DFT results

DFT-PBE run on trigonal ordered In0.5Ga0.5Sb in P3m1, No. 156 finished: formation energy = -0.13 eV/atom
PET-OMat-S (machine-learned potential) run on Nb2CrN3 in Immm, at 3 GPa finished: volume = 10.2 Å³/atom
PBE+D3(BJ) run on orthorhombic ordered ZrNCl0.5Br0.5 in Pmm2, No. 25 finished: longest distance from N to its first shell of neighbours = 2.146 Å
DFT-PBEsol run on TiPbPBr, sheet, on the lattice of ZrPbPBr finished: theoretical band gap = 0.00 eV
DFT-PBE run on ordered Mo0.25W0.75Se2, 2D sheet, +3% equibiaxial in-plane strain finished: ionization energy = 5.23 eV
revPBE run on PbAl2Te4 in I422 finished: mean electron effective mass = 0.19 m_e
B3LYP run on TiGeO4 in Cmmm, -1.6% biaxial strain in the (001) plane finished: theoretical band gap = 3.09 eV
DFT-PBEsol run on alpha-titanium finished: volume = 16.7 Å³/atom; vs experimental value: volume 17.66 Å³/atom (diffraction)
SevenNet-0 (machine-learned potential) run on cubic gold in Fm-3m, No. 225 finished: shear modulus (Hill average) = 7.97 GPa, Young's modulus (Hill average) = 23.45 GPa, elastic constant C11 = 143.6 GPa, elastic constant C12 = 130.4 GPa, elastic constant C44 = 9.01 GPa, Poisson's ratio (Hill average) = 0.471; vs experimental value: shear modulus 27 GPa (approximate value), Young's modulus 77 GPa (298 K, commercial purity), C11 186 GPa (fcc, single crystal, 298 K), C12 157 GPa (fcc), C44 42 GPa (cubic, single crystal, 296.5 K), Poisson's ratio 0.42 (fcc, as drawn)
DFT-HSE06 run on hexagonal CaKCO3F in P-6m2, No. 187, using the KSrCO3F cell parameters finished: theoretical smallest direct gap = 5.636 eV
CHGNet 0.3.0 (machine-learned potential) run on rhenium ditelluride, 2D sheet finished: lowest optical phonon at the zone centre (negative if imaginary) = 91.05 cm⁻¹
DFT-PBE run on tetragonal MnRbCsCl4 in I4mm, No. 107, magnetic moments reversed on every other (001) plane finished: volume = 31.8 Å³/atom
DFT-PBE run on delafossite copper aluminum oxide in R-3m, No. 166 finished: volume = 9.6 Å³/atom; vs experimental value: volume 10.04 Å³/atom (diffraction)
DFT (LDA) run on rhombohedral ordered Ga0.8Al0.2P0.4As0.6 in R3m, No. 160, -1% biaxial strain parallel to (0001) finished: hole mass (harmonic mean over directions) = 0.164 m_e, energy relative to the unstrained cell = 2.582 meV/atom, mean in-plane stress, positive in tension = -1.897 GPa
DFT-r2SCAN run on rhombohedral GeSi2N4 in R3m, No. 160 finished: hole mass (harmonic mean over directions) = 0.846 m_e
PBE+D3(BJ) run on rhombohedral PbSiP2 in R3m, No. 160 finished: density = 4.859 g/cm³, mean distance to the nearest neighbour = 2.340 Å, lattice constant a = 3.731 Å, lattice constant c = 25.29 Å, mean distance from the P site to its first shell of neighbours = 2.306 Å